GaZn₂AgS₄ (No. 40)
functional: mBJ
calculated Eg: 1.59 eV

Bi₃In₂Sb (No. 187)
functional: r²SCAN
remark: doubtful: the k-mesh, or the interpolation on it, may be too coarse
mean atomic volume: 30.5 Å3/atom

Hf3Pt (Pm-3n)
functional: HISS
mean atomic volume: 19.6 Å3/atom

TaHfS₂Te₂ (No. 156)
functional: MS-PBEl
remark: doubtful: it includes the strain energy of another functional's geometry
heat of formation: -0.85 eV atom⁻¹

Fe₃Pt₂Co₃ (No. 166)
functional: EAM (force field)
lowest zone-centre optic mode frequency (negative when imaginary): 91.52 cm^-1

B2 MnNi (No. 221), +1% uniaxial strain along [001]
functional: PET-OMat-S (machine-learned potential)
mean atomic volume: 12.4 Å3/atom
observed: unstrained MnNi (Pm-3m): volume 13.23 Å³/atom (diffraction)

CeRbTe₂ (No. 166)
functional: GGA-PBEsol
heat of formation: -1.26 eV atom⁻¹

Al₂Cu₂PtIr (No. 42)
functional: PET-OMAD-S (machine-learned potential)
remark: without LO-TO splitting
maximum zone-center phonon frequency (no LO-TO splitting): 399 cm^-1

CrNb₃C₃ (No. 160), +0.75% biaxial strain in the (0001) plane
functional: r²SCAN
mean atomic volume: 11.7 Å3/atom

In₂SbAl₂P₅ (No. 119)
functional: GGA-PBEsol
lowest zone-centre optic mode frequency (negative when imaginary): -49.63 cm^-1

Fe5Co2 (C2/m)
functional: PBEsol+DMFT
largest screened d-shell local moment in the paramagnetic phase: 1.996 μB
largest instantaneous d-electron local moment: 2.448 μB

SnSr₂H₈ (No. 12), -1% biaxial strain in the (001) plane
functional: DD-r2SCANH
calculated Eg (direct): 4.498 eV